Within r2SCAN meta-GGA, a neutral Rb vacancy in CsRbK2Cl4 in P2/m (32-atom cell) is found to have a calculated width of the largest electronic gap close to EF of 5.658 eV and a calculated electronic gap between occupied and empty levels of 0.000 eV.

Within r2SCAN meta-GGA, the point defect V_Y (q = 0) in a sheet of YHSe2 (32 atoms per supercell) is found to have a calculated width of the largest electronic gap close to EF of 0.833 eV and a calculated electronic gap between occupied and empty levels of 0.155 eV.

Within DD-RSH-CAM, the point defect Cd_Zn in ZnReF6 in R-3 (1-in-4 replacement) is found to have a calculated width of the largest electronic gap close to EF of 7.401 eV, a calculated electronic gap between occupied and empty levels of 7.401 eV, a total magnetic moment per cell of 12 Bohr magnetons and a maximum atom-resolved spin moment of 1.916 Bohr magnetons.

portlandite CaH2O2 was studied in HSE06 hybrid DFT, where its calculated width of the largest electronic gap close to EF equals 6.034 eV and its calculated electronic gap between occupied and empty levels equals 6.034 eV.

Cd12SnSi11P18As6 in P1 was studied in r2SCAN meta-GGA, where its calculated width of the largest electronic gap close to EF equals 1.549 eV and its calculated electronic gap between occupied and empty levels equals 1.549 eV.

Within HSE06 hybrid DFT, the point defect Si_Ge (site 4 of 5) in Ge5C in P-3m1 (1-in-40 replacement) is found to have a calculated width of the largest electronic gap close to EF of 0.226 eV and a calculated electronic gap between occupied and empty levels of 0.226 eV.

A substitutional vanadium impurity at the Zr site in Zr2Ni2GaSb in Fdd2 (1-in-8 replacement) was studied in DFT-LDA, where its calculated width of the largest electronic gap close to EF equals 0.540 eV and its calculated electronic gap between occupied and empty levels equals 0.000 eV.

Within DD-RSH-CAM, the point defect V_S (q = 0) (site 8 of 8) in Mg2HgZn5S8 in P3m1 (64 atoms per supercell) is found to have a calculated width of the largest electronic gap close to EF of 2.676 eV and a calculated electronic gap between occupied and empty levels of 2.676 eV.

Within DFT (PBEsol), the point defect Ga_Mg in rock salt magnesium selenide in Fm-3m (1-in-16 replacement) is found to have a calculated width of the largest electronic gap close to EF of 0.255 eV and a calculated electronic gap between occupied and empty levels of 0.000 eV. Experimentally, undoped MgSe (zinc blende, F-43m) has a band gap of 4.05 eV (300 K).

Within GW (G0W0@r2SCAN), the point defect Mg_i (q = 0) in Mg2Cd3Zn3O8 in Pm (32 atoms per supercell) is found to have a calculated width of the largest electronic gap close to EF of 1.450 eV and a calculated electronic gap between occupied and empty levels of 1.450 eV.

Within HSE06 hybrid DFT, the point defect Pd_In in delafossite silver indium oxide in R-3m (1-in-7 replacement) is found to have a calculated width of the largest electronic gap close to EF of 0.795 eV, a total magnetic moment per cell of 1 Bohr magnetons and a maximum atom-resolved spin moment of 0.586 Bohr magnetons. In experiments on undoped AgInO2 (3-layer polytype, R-3m), the band gap is 2.05 eV (powder, diffuse reflectance).

Within DFT-LDA, Ga4Al3P2As5 in Cm is found to have a calculated width of the largest electronic gap close to EF of 1.197 eV and a calculated electronic gap between occupied and empty levels of 1.197 eV.

The point defect S_Se (q = 0) in MgZn2S2Se in Cm (36 atoms per supercell) was studied in HSE06 hybrid DFT, where its calculated width of the largest electronic gap close to EF equals 3.260 eV and its calculated electronic gap between occupied and empty levels equals 3.260 eV.

The point defect Ir_Ti in ilmenite-type zinc metatitanate in R-3 (1-in-8 replacement) was studied in r2SCAN+D3(BJ)-ATM (remark: doubtful), where its calculated width of the largest electronic gap close to EF equals 1.554 eV. Measurements on undoped ZnTiO3 (R-3) find a band gap of 3.1 eV.

Within DD-RSH-CAM, the point defect Ni_Si in CdI2-type silicon disulfide (1-in-9 replacement) is found to have a calculated width of the largest electronic gap close to EF of 2.187 eV and a calculated electronic gap between occupied and empty levels of 2.187 eV.

Within DFT (PBEsol), the point defect Sb_Se (3-fold site) in Ga2Se3 (gallium(III) selenide) in I41md (1-in-24 replacement) is found to have a calculated width of the largest electronic gap close to EF of 1.003 eV and a calculated electronic gap between occupied and empty levels of 0.000 eV. Experimentally, undoped Ga2Se3 (phase not stated) has a band gap of 2.0 eV.

Within HSE06+D3(BJ), HfZr3S6Se2 in P2/m is found to have a calculated width of the largest electronic gap close to EF of 1.078 eV, a calculated electronic gap between occupied and empty levels of 1.078 eV, an arithmetic mean of the Voigt and Reuss shear moduli of 32.17 GPa, an E_VRH of 77.94 GPa and a ν_VRH of 0.211.

antiperovskite rubidium auride oxide was studied in HSE06 hybrid DFT, where its calculated width of the largest electronic gap close to EF equals 1.026 eV and its calculated electronic gap between occupied and empty levels equals 1.026 eV.

Within DSH, InGa5S6 in P3m1 is found to have a calculated width of the largest electronic gap close to EF of 2.549 eV and a calculated electronic gap between occupied and empty levels of 2.549 eV.

The point defect Sn_Al in K2H2AlOF5 in Cmcm (1-in-4 replacement) was studied in GW (G0W0@r2SCAN), where its calculated width of the largest electronic gap close to EF equals 4.401 eV and its calculated electronic gap between occupied and empty levels equals 3.749 eV.

Within HISS, the point defect V_Se (q = 0) (site 6 of 7) in GeGa4Se7 in Pc (48 atoms per supercell) is found to have a calculated width of the largest electronic gap close to EF of 2.202 eV and a calculated electronic gap between occupied and empty levels of 2.202 eV.

Within HSE06 hybrid DFT, the point defect Lu_Zr (site 2 of 2) in CaZrGeO5 in P-1 (1-in-4 replacement) is found to have a calculated width of the largest electronic gap close to EF of 4.440 eV, a calculated electronic gap between occupied and empty levels of 0.222 eV, a total magnetic moment per cell of 1 Bohr magnetons and a maximum atom-resolved spin moment of 0.421 Bohr magnetons.

Within HSE06 hybrid DFT, the point defect Ge_Pb (next to 6 S) in MgPb3S2Se2 in R3m (1-in-12 replacement) is found to have a calculated width of the largest electronic gap close to EF of 0.796 eV and a calculated electronic gap between occupied and empty levels of 0.796 eV.

Within HSE06 hybrid DFT, Br substituting for Ge (site 2 of 2) in 4H-Ge in P63/mmc (1 in 32) (remark: doubtful: the cell, or its vacuum, may be too small for this result) is found to have a calculated width of the largest electronic gap close to EF of 0.583 eV.

A neutral I vacancy (4-fold site) in Li2TlI3 in P-4m2 (48-atom cell) was studied in HSE06 hybrid DFT, where its calculated width of the largest electronic gap close to EF equals 3.655 eV.

The point defect Zn_Al in In3GaAl2N6 in C2 (1-in-8 replacement) was studied in r2SCAN meta-GGA, where its calculated width of the largest electronic gap close to EF equals 1.221 eV and its calculated electronic gap between occupied and empty levels equals 0.000 eV.

LaCrP2O8 in P-3 was studied in DSH, where its calculated width of the largest electronic gap close to EF equals 8.144 eV, its calculated electronic gap between occupied and empty levels equals 8.144 eV and its maximum atom-resolved spin moment equals 2.918 Bohr magnetons.

The point defect Na_Zn in wurtzite zinc sulfide (1-in-18 replacement) was studied in HSE06 hybrid DFT, where its calculated width of the largest electronic gap close to EF equals 3.323 eV and its calculated electronic gap between occupied and empty levels equals 0.000 eV. Experimentally, undoped ZnS (2H, P63mc) has a band gap of 3.91 eV (2 K, gap at Gamma).

The point defect V_S (q = 0) (site 6 of 8) in Cd3Hg2Zn3S8 in P3m1 (48 atoms per supercell) was studied in HSE06 hybrid DFT, where its calculated width of the largest electronic gap close to EF equals 1.417 eV and its calculated electronic gap between occupied and empty levels equals 1.417 eV.

Within HSE06 hybrid DFT, the point defect Bi_Te (site 5 of 7) in Be3Zn4Te7 in R3m (14.3% Bi-doped) is found to have a calculated width of the largest electronic gap close to EF of 1.163 eV and a calculated electronic gap between occupied and empty levels of 0.000 eV.

Within r2SCAN+D3(BJ), a neutral F interstitial in Hf3S5Te in P31m (27-atom cell) is found to have a calculated width of the largest electronic gap close to EF of 1.163 eV and a calculated electronic gap between occupied and empty levels of 0.000 eV.

The point defect V_Cs (q = 0) in CsH (cesium hydride) in P-6m2 (36 atoms per supercell) was studied in r2SCAN meta-GGA (remark: doubtful: the moment doesn't fit the electron count, so bands are partly filled on this k-mesh), where its calculated width of the largest electronic gap close to EF equals 3.156 eV and its calculated electronic gap between occupied and empty levels equals 0.000 eV. Experimentally, CsH (Fm-3m) has a band gap of 4.4 eV (at zero pressure).